With AM05, we obtain for zinc germanate (I-42m, no. 121) a mean atomic volume of 13.2 Å3/atom. Measurements on Zn2GeO4 (R-3) find a volume of 13.41 Å³/atom (diffraction). With DFT-r2SCAN, we obtain for PtBa (P6_3/mmc, no. 194) a mean atomic volume of 30.4 Å3/atom. In the lab, it shows a volume of 30.01 Å³/atom (293 K, diffraction). With DFT-HSE06, we obtain for CaPdSn (P4/nmm, no. 129) a mean atomic volume of 24.7 Å3/atom. With PET-OMAD-S (machine-learned potential), we obtain for TiReSi (P-62m, no. 189) a mean atomic volume of 14.1 Å3/atom. With SevenNet-0 (machine-learned potential), we obtain for Rb3ScBr6 (R-3) a mean atomic volume of 39.8 Å3/atom. Calculations on CsBiS2 (R3m, no. 160) with DFT-PBEsol yield a mean atomic volume of 29.6 Å3/atom. Calculations on GaIn3P3Sb (Cm) with MS-B86bl yield a mean atomic volume of 26.9 Å3/atom. With DFT-HSE06, we obtain for AlB3As4 (R3m, no. 160) (under an applied pressure of 10 GPa) a mean atomic volume of 14.6 Å3/atom. Calculations on Ti5Mo4Al (P4/mmm, no. 123) with r2SCAN+SOC yield a mean atomic volume of 15.9 Å3/atom. With DFT-PBEsol, we obtain for Ti2TaIn (P4/mmm, no. 123) a mean atomic volume of 17.8 Å3/atom. Calculations on BeZn2S2Se (P3m1) with DFT-r2SCAN yield a mean atomic volume of 18.9 Å3/atom. With r2SCAN+D3(BJ)-ATM, we obtain for Li6NO5I (F-43m, no. 216) a mean atomic volume of 10.6 Å3/atom. With optB88-vdW, we obtain for SnSi2CGe2 (Imm2, no. 44) a mean atomic volume of 20.0 Å3/atom. With rVV10, we obtain for Ti3S3Se2Te (R3, no. 146) (under uniaxial strain of +3.6% in the [0001] direction) a mean atomic volume of 22.8 Å3/atom. With DFT-PBEsol, we obtain for NbMoPd (P4/nmm) a mean atomic volume of 15.8 Å3/atom. Calculations on In2GaAlSe4 (C2, no. 5) (biaxial ε∥ = +3%, (001) plane) with PET-MAD-S 1.6 (machine-learned potential) (remark: doubtful: it relaxed to a cell whose proportions differ from the given one's by over 8%) yield a mean atomic volume of 29.4 Å3/atom. With DFT-PBEsol, we obtain for Au2GaAlSe4 (I-42m) a mean atomic volume of 24.1 Å3/atom. Calculations on ordered Sn0.25Si0.25Ge0.5 (Pmc2_1, no. 26) with DFT-HSE06 yield a mean atomic volume of 24.7 Å3/atom. Calculations on ordered Ta0.5Nb0.5Au (P4/mmm, no. 123) with TPSS yield a mean atomic volume of 17.3 Å3/atom. With DFT-PBEsol, we obtain for Sr2FeO2F2 (I4/mmm, no. 139) (under uniaxial strain of -3.6% in the [110] direction) (remark: doubtful) a mean atomic volume of 13.8 Å3/atom. Calculations on wurtzite gallium(III) nitride (P6_3mc, no. 186) (biaxial ε∥ = +1%, (10-10) plane) with GFN1-xTB (tight binding) yield a mean atomic volume of 13.1 Å3/atom. Experiment gives unstrained GaN (P63mc) a volume of 11.52 Å³/atom (diffraction). With DFT-PBEsol, we obtain for BaSr3Cl4I4 (I4mm, no. 107) a mean atomic volume of 35.2 Å3/atom. Calculations on Li3Tl (Fm-3m, no. 225) with HISS yield a mean atomic volume of 18.6 Å3/atom. In the lab, it shows a volume of 18.55 Å³/atom (diffraction). Calculations on LaPt3Ga4 (P4/mmm, no. 123) with DFT-PBEsol yield a mean atomic volume of 18.6 Å3/atom.